Computed values

CsCl-type TmCd; optB88-vdW; rigidity modulus μ of the isotropic aggregate: 27.8 GPa; isotropic Young's modulus: 73.0 GPa; ν (polycrystalline): 0.313; c11: 83.0 GPa; c12: 56.1 GPa; c13: 56.1 GPa
CsCl-type TmZn; BEEF-vdW; lattice parameter a: 3.529 Å [lab value: a = 3.516 Å (CsCl type, 298 K)]
cubic CeRu4P12 [Im-3]; OFR2; computed band gap: 0.2 eV [lab value: band gap 0.08 eV (filled skutterudite, NMR)]
tetragonal PbO [P4/nmm]; PBE0; mean atomic volume: 22 Å^3/atom [lab value: volume 19.67 Å³/atom (182 K, diffraction)]